Calculated properties

ZnSnF6 (zinc hexafluorostannate) in Fm-3m was studied in r2SCAN, where its volume equals 15.7 Å³ per atom. Experiment gives ZnSnF6 (R-3) a volume of 13.55 Å³/atom (diffraction).

ordered PbS0.75Se0.25 in Pmmm was studied in LDA, where its volume equals 25.7 Å³ per atom.

Within rVV10, ordered PbBrI0.5Cl0.5 in Pm is found to have a volume of 36.6 Å³ per atom.

Within HSE06, Mg2TaO3 in P-3m1 is found to have a volume of 9.7 Å³ per atom.